Calculated properties

crystal & symmetry & system & theory & remark & result & expt. \\
\hline
AlB2-type ZrB$_{2}$ & - & +3% shear, axes [0001] and [1-100] & r²SCAN & - & minimum optical phonon frequency ω$_{min}$ at the Γ point (imaginary modes negative) 431.2 1/cm; electron-phonon mass enhancement parameter λ 0.127; conduction-electron mean free path at 300 K 46.25 nm & - \\
MnCuAl$_{2}$ & P4/mmm & - & r²SCAN & without LO-TO splitting & top zone-centre optical mode 371 1/cm & - \\
BiTeF & R-3m & - & HSE06 & - & heat of formation -1.12 eV/atom & - \\
B27 TiSi & - & - & TPSS & - & density of states N(E) averaged over approximately E$_{F}$ ± 0.2 eV 0.293 states/eV per atom & - \\
theta-MnN & I4/mmm & under biaxial strain of +2.4% in the (001) plane, other dimensions fixed & SCAN & - & density of states N(E) averaged over approximately E$_{F}$ ± 0.4 eV 0.296 states/eV per atom; max. atomic spin moment m$_{s}$ 3.686 μ_B & unstrained MnN (theta-MnN, tetragonally distorted NaCl type, I4/mmm): ordered moment = 3.3 μB (for Mn, 300 K, neutron powder diffraction) \\
Y$_{2}$LuInO & P4/mmm & at a pressure of 15 GPa & MACE-MPA-0 (machine-learned potential) & - & minimum optical phonon frequency ω$_{min}$ at the Γ point (imaginary modes negative) 98.10 1/cm & - \\
Cd3In3Bi3SeS2 & Cm & - & PBEsol & - & θ$_{D}$^el 151.4 K & - \\
TiIrZnAl & F-43m & -3% uniaxial deformation along [111], cell otherwise fixed & HSE06 & - & calculated VBM–CBM gap 0.73 eV & - \\
ordered W$_{0.5}$Mo$_{0.5}$SiC$_{2}$ & P3m1 & +2% uniaxial deformation along [0001], cell otherwise fixed & PBEsol & - & minimum optical phonon frequency ω$_{min}$ at the Γ point (imaginary modes negative) 70.70 1/cm & - \\
Ru$_{2}$Ga$_{3}$ & I4/mmm & +1.5% uniaxial deformation along [100], cell otherwise fixed & HISS & - & calculated VBM–CBM gap 0.00 eV & - \\
rhombohedral LuAuTe₂ (lutetium gold telluride) & R3̄m, #166 & - & PET-OMat-S (machine-learned potential) & - & heat of formation -0.79 eV/atom & - \\
LiLa2AuO2Se2 & P-4m2 & +0.8% biaxial strain in the (001) plane & r2SCAN+D3(BJ)-ATM & - & E$_{strain}$ 1.044 meV per atom; direction-averaged in-plane stress σ$_{ip}$ (positive for tension) 1.077 GPa & - \\